DFT results

When CuV2S4 (Fd-3m) (-1% biaxial strain in the (110) plane) is calculated with r²SCAN, the calculated energy band gap is 0.00 eV. As measured, unstrained CuV2S4 (spinel, Fd-3m) has a band gap of 0 eV (a metal, no gap).
When Li$_2$NbSe$_2$ (P$\bar{4}$m2) (ε$_{biax}$ = +0.8% in the (001) plane) is calculated with r²SCAN, the calculated energy band gap is 0.00 eV.
We ran PBE+D3(BJ) on TiZr$_2$TaSe$_8$ (C2/m) (ε$_{biax}$ = +1.5% in the (100) plane) and found that its calculated energy band gap is 0.00 eV.
When a 2D sheet of NbZrS$_2$Te$_2$ (-2.4% equibiaxial in-plane strain) is calculated with r²SCAN, the calculated energy band gap is 0.00 eV.
When InGa4AlAs6 (Cm) is calculated with HSE06@PBE, the calculated energy band gap is 1.15 eV.
When CsTlP2S6 (Imm2) (+1.2% biaxial strain in the (100) plane) is calculated with GGA-PBE, the calculated energy band gap is 1.73 eV.
When Ge$_4$SSe$_2$Te (Pm) (Pm ordered phase, 44% dissimilar pairs) is calculated with PBE0@PBE, the calculated energy band gap is 1.55 eV.
When a 2D sheet of ZrSSe (+1.5% equibiaxial in-plane strain) is calculated with GFN1-xTB (tight binding), the calculated energy band gap is 0.80 eV.
When Pb$_3$ZrTi$_2$O$_9$ (P4mm) is calculated with HSE06, the calculated energy band gap is 2.89 eV.
We ran r²SCAN on AgCl$_{6}$Cs$_{2}$In (Fm$\bar{3}$m, no. 225) (in the unit cell of Cs$_{2}$AgInBr$_{6}$) and found that its calculated energy band gap is 1.92 eV.
When M'-YTaO$_4$ (ε$_{biax}$ = +1.6% in the (001) plane) is calculated with GLLB-SC, the calculated energy band gap is 6.77 eV. As measured, YTaO4 (P2/c) has an optical gap of 5.1 eV (at an unstated temperature, from absorption and luminescence, on a powder).
We ran PBE0@PBE on zinc-blende InP (F-43m) and found that its calculated energy band gap is 1.74 eV. When InP (F-43m) is measured, the band gap is 1.29 eV (298 K).
When MgTiO$_3$ (R3m) is calculated with PBE0, the calculated energy band gap is 4.43 eV. Experimentally, MgTiO3 (geikielite, R-3) has a band gap of 3.7 eV.
When Rb$_4$PdPtC$_4$ (C2/m) (shear strain of +1.5% between the [010] and [100] directions) is calculated with HSE06@PBE, the calculated energy band gap is 2.21 eV.
When a 2D sheet of CrPS$_4$ is calculated with GGA-PBE, the calculated energy band gap is 0.80 eV.
When MgZnO$_2$ (P4/mmm) (-2.4% uniaxial strain parallel to [110]) is calculated with GW (G0W0@PBE), the calculated energy band gap is 2.93 eV. In experiments on Mg0.5Zn0.5O (alloy), the band gap is 4.5 eV (film).